DFT results

Calculations on rhombohedral Co3Fe4 (R3, No. 146) with DFT (r2SCAN) yield an average DOS within approximately ±0.2 eV of the Fermi level of 0.868 states/eV per atom, a spin polarization ratio near the Fermi energy of -70.43 % and a maximum atom-resolved spin moment of 2.828 μ_B.

With DFT-PBE, we obtain for monoclinic SnIn6 (C2/m, No. 12) (under biaxial strain of +1.5% in the (001) plane) (remark: doubtful: the k-mesh, or the interpolation on it, may be too coarse) an average DOS within approximately ±0.2 eV of the Fermi level of 0.442 states/eV per atom.

Calculations on monoclinic W3V2C2N3 (Pm, No. 6) (at the lattice parameters of Nb2W3C2N3) with AM05 yield an average DOS within approximately ±0.2 eV of the Fermi level of 0.227 states/eV per atom.

With DFT-PBEsol, we obtain for orthorhombic WTa2C3 (Immm, No. 71) an average DOS within approximately ±0.2 eV of the Fermi level of 0.367 states/eV per atom.

Calculations on InScO3 (Pm-3m) with revTPSS yield an average DOS within approximately ±0.2 eV of the Fermi level of 0.458 states/eV per atom.

Calculations on orthorhombic ordered Hf0.75Zr0.25N (Cmmm, No. 65) with DFT-PBE yield an average DOS within approximately ±0.2 eV of the Fermi level of 0.290 states/eV per atom.

With DFT (LDA), we obtain for orthorhombic SnAsGe2 (Pmm2, No. 25) (remark: doubtful: the k-mesh, or the interpolation on it, may be too coarse) an average DOS within approximately ±0.2 eV of the Fermi level of 0.388 states/eV per atom.

With WC, we obtain for SnP (I4mm) (-2% biaxial strain in the (001) plane) an average DOS within approximately ±0.2 eV of the Fermi level of 0.234 states/eV per atom, a mean magnitude of the group velocity on the Fermi surface of 14.00 10⁵ m/s, a ΔE vs. the undeformed cell of 12.09 meV/atom and a mean biaxial stress (tension positive) of -4.515 GPa.

With DFT-PBEsol, we obtain for hexagonal Co3Ir (P-6m2, No. 187) an average DOS within approximately ±0.2 eV of the Fermi level of 1.240 states/eV per atom, a mean magnitude of the group velocity on the Fermi surface of 2.642 10⁵ m/s, a spin polarization ratio near the Fermi energy of -3.24 % and a maximum atom-resolved spin moment of 1.666 μ_B.

Calculations on orthorhombic PtHfSi2 (Pmma, No. 51) with DFT (r2SCAN) yield an average DOS within approximately ±0.2 eV of the Fermi level of 0.431 states/eV per atom.

With DFT (r2SCAN), we obtain for Co7Ir3 (P3m1) an average DOS within approximately ±0.2 eV of the Fermi level of 0.808 states/eV per atom, a spin polarization ratio near the Fermi energy of -44.17 % and a maximum atom-resolved spin moment of 2.077 μ_B.

With PBE+D3(BJ), we obtain for AuGaS2 (P-6m2) an average DOS within approximately ±0.2 eV of the Fermi level of 0.286 states/eV per atom.

Calculations on W2CoAg (Pmmm) with DFT-PBEsol yield an average DOS within approximately ±0.2 eV of the Fermi level of 0.953 states/eV per atom, a mean magnitude of the group velocity on the Fermi surface of 3.118 10⁵ m/s, a spin polarization ratio near the Fermi energy of 18.10 % and a maximum atom-resolved spin moment of 0.478 μ_B.

With DFT-PBEsol, we obtain for cubic Mn2PtFe (F-43m, No. 216) an average DOS within approximately ±0.2 eV of the Fermi level of 1.203 states/eV per atom, a mean magnitude of the group velocity on the Fermi surface of 1.888 10⁵ m/s, a spin polarization ratio near the Fermi energy of 30.82 % and a maximum atom-resolved spin moment of 2.800 μ_B.

Calculations on cubic NiSi2 (Fm-3m, No. 225) (under uniaxial strain of -1% in the [110] direction) with DFT-PBEsol yield an average DOS within approximately ±0.2 eV of the Fermi level of 0.297 states/eV per atom, a mean magnitude of the group velocity on the Fermi surface of 6.569 10⁵ m/s, a ΔE vs. the undeformed cell of 0.527 meV/atom and an applied uniaxial stress (σ > 0 for tension) of -1.467 GPa.

With DFT (r2SCAN), we obtain for tetragonal Mn2BaAs2 (I4/mmm, No. 139) (remark: not the ground state) an average DOS within approximately ±0.2 eV of the Fermi level of 0.716 states/eV per atom, a spin polarization ratio near the Fermi energy of -5.30 % and a maximum atom-resolved spin moment of 3.341 μ_B. As measured, it has an ordered moment of 3.9 μB (ThCr2Si2 type, for Mn).

Calculations on tetragonal Zr2SnCGe2 (I-4m2, No. 119) (under biaxial strain of -4.5% in the (001) plane) with DFT-PBEsol yield an average DOS within approximately ±0.2 eV of the Fermi level of 0.591 states/eV per atom, a ΔE vs. the undeformed cell of 17.87 meV/atom and a mean biaxial stress (tension positive) of -2.373 GPa.

With DFT-PBE, we obtain for monoclinic ordered NiGe0.5Si0.5 (P21/m, No. 11) an average DOS within approximately ±0.2 eV of the Fermi level of 0.289 states/eV per atom.

Calculations on orthorhombic NiPtSi2 (Pmn21, No. 31) (under uniaxial strain of +1.5% in the [010] direction, other dimensions fixed) with DFT-PBEsol yield an average DOS within approximately ±0.2 eV of the Fermi level of 0.276 states/eV per atom, a ΔE vs. the undeformed cell of 2.726 meV/atom and an applied uniaxial stress (σ > 0 for tension) of 4.264 GPa.

With DFT-PBE, we obtain for tetragonal HfCo2Si2 (I4/mmm, No. 139) (under biaxial strain of -0.8% in the (001) plane) an average DOS within approximately ±0.2 eV of the Fermi level of 0.486 states/eV per atom, a ΔE vs. the undeformed cell of 1.787 meV/atom and a mean biaxial stress (tension positive) of -2.853 GPa.

With WC, we obtain for hexagonal Ru4Mo (P-6m2, No. 187) an average DOS within approximately ±0.2 eV of the Fermi level of 0.944 states/eV per atom.

With DFT (r2SCAN), we obtain for trigonal Zn2SrSb2 (P-3m1, No. 164) (at the lattice parameters of CaZn2Sb2) (remark: doubtful) an average DOS within approximately ±0.2 eV of the Fermi level of 0.017 states/eV per atom.

Calculations on hexagonal ordered NiAs0.5Sb0.5 (P-6m2, No. 187) (at a pressure of 2 GPa) with DFT-PBEsol yield an average DOS within approximately ±0.2 eV of the Fermi level of 0.550 states/eV per atom and a mean magnitude of the group velocity on the Fermi surface of 5.675 10⁵ m/s.

Calculations on monoclinic NiCo2Pd (P21/m, No. 11) (under biaxial strain of +2% in the (100) plane) with DFT-PBEsol yield an average DOS within approximately ±0.2 eV of the Fermi level of 1.027 states/eV per atom, a spin polarization ratio near the Fermi energy of -69.85 %, a maximum atom-resolved spin moment of 1.759 μ_B, a ΔE vs. the undeformed cell of 11.19 meV/atom and a mean biaxial stress (tension positive) of 7.629 GPa.